Computed values

Ba5 O15 Ta4 (P-3m1) by r²SCAN+D3 => electronic permittivity 4.41
Ho1 Rh2 (Fd-3m) by rev-vdW-DF2 => volume 17.3 Å³/atom; vs experiment: volume = 17.06 Å³/atom (diffraction)
alpha-Bi2Mo3O12, based on the r2SCAN crystal structure by G0W0 and the Bethe-Salpeter equation, for the lowest exciton, which may be dark or indirect => calculated optical gap 3.68 eV; vs experiment: band gap = 2.88 eV
orthorhombic PdSe2 (Pbca) by vdW-DF2 => lattice constant a 6.002 Å, lattice constant b 6.147 Å, lattice constant c 8.413 Å; vs experiment: a = 5.741, b = 5.866, c = 7.691 Å (powder, on the paper's own axes)
orthorhombic ZnGeN2 by vdW-DF-cx => energy of formation -0.33 eV/atom
ZrTe3O8 (Ia-3) by PBE+D3 (remark: of the electrons alone, at long wavelengths) => refractive index 2.23, birefringence 0.000
orthoferrite YbFeO3 (Pnma) by B3LYP => energy of formation -2.60 eV/atom
Ga1 Pd2 (Pnma) by BEEF-vdW => energy of formation -0.60 eV/atom; vs experiment: formation enthalpy = -193 kJ/mol (give or take 0.021, by high-temperature direct synthesis calorimetry)
C6 Cr23 (Fm-3m) by optB88-vdW => lattice constant a 10.534 Å; vs experiment: a = 10.659 Å (complex fcc)
O6 Rb1 Sc1 Se2 (P63mc) by BEEF-vdW => energy of formation -1.76 eV/atom
O6 Rb1 Te2 Y1 (Pnma), based on the r2SCAN crystal structure by G₀W₀@HSE06 => calculated band gap 5.68 eV
Ba3 P4 S16 Tb2 (Pbcn) by vdW-DF-cx => volume 24.2 Å³/atom; vs experiment: volume = 24.74 Å³/atom (293 K, diffraction)
sylvanite (AgAuTe4) by r²SCAN+D4, Reuss's bound, as under hydrostatic pressure => bulk modulus 33 GPa; vs experiment: bulk modulus = 41.1 GPa (low-pressure monoclinic P2/c, single crystal, 300 K, high-pressure XRD)
C-type Lu2O3 by PBE0 => bulk modulus 160 GPa; vs experiment: bulk modulus = 139 GPa (293 K)
body-centered cubic Na by HSE06+D3 => volume 33.3 Å³/atom; vs experiment: volume = 37.98 Å³/atom (78 K, diffraction)
O2 Ru1 (Pa-3) by DFT (r2SCAN) => spin moment of Ru 0.57 μB
Al2 O4 Sr1 (P21) by hybrid DFT (HSE06) => calculated least direct gap 6.02 eV; vs experiment: optical gap = 6.5 eV (onset of fundamental absorption in VUV spectra)
Gd1 N1 (Fm-3m) by HSE06+D3 => volume 14.8 Å³/atom; vs experiment: volume = 15.62 Å³/atom (diffraction)
Ba2YInTe5 (Cmc21) by DFT (r2SCAN) => volume 37.2 Å³/atom; vs experiment: volume = 35.49 Å³/atom (153 K, diffraction)
calcite-type ZnCO3 by RPBE => bulk modulus 98 GPa; vs experiment: bulk modulus = 124 GPa (compression equation of state)
Mg2Si (Fm-3m) by BEEF-vdW, with its ensemble's spread => energy of formation -0.13 eV/atom; vs experiment: formation enthalpy = -63.59 kJ/mol (cubic)
m-Li2ZrO3 by PBE0 => volume 10.1 Å³/atom
Cd2 O12 S3 Tl2 (P213) by rev-vdW-DF2 => lattice constant a 10.394 Å; vs experiment: a = 10.385 Å (langbeinite)
CuAu-type NbIr by revPBE+D3 => lattice constant a 2.826 Å, lattice constant c 3.841 Å; vs experiment: a = 2.848, c = 3.859 Å (diffraction)
Bi2 Mn1 Te4 (R-3m) by AM05 => isotropic shear modulus 14.2 GPa, isotropic Young's modulus 34.3 GPa, isotropic Poisson's ratio 0.210, elastic constant C11 58.8 GPa, elastic constant C12 16.8 GPa, elastic constant C13 10.6 GPa
Fe3 Y1 (R-3m) by vdW-DF-cx => energy of formation -0.07 eV/atom
Na2WO4 (Fd-3m) by r²SCAN0 => static permittivity 5.6; vs experiment: static permittivity = 5.7 (ceramic, microwave frequency, cold sintered, optimised sintering and heat treatment)
α-BiNbO4 by DFT (r2SCAN) (remark: of the electrons alone, at long wavelengths) => refractive index 2.35, birefringence 0.0809
1T-ZrS2, at the r2SCAN+rVV10 geometry by G₀W₀@HSE06 => calculated band gap 2.09 eV; vs experiment: band gap = 1.68 eV (n-type)
monoclinic NiWO4 by r²SCAN0 => spin moment of Ni 1.75 μB; vs experiment: ordered moment = 2.25 μB (single crystal, for Ni, single-crystal neutron diffraction)
K1 S4 Si1 Yb1 (P21) by vdW-DF-cx => net moment 0.13 μB/atom
MgCu2-type LaAl2 by DFT (r2SCAN) => lattice constant a 8.120 Å; vs experiment: a = 8.16 Å (C15 (Cu2Mg type))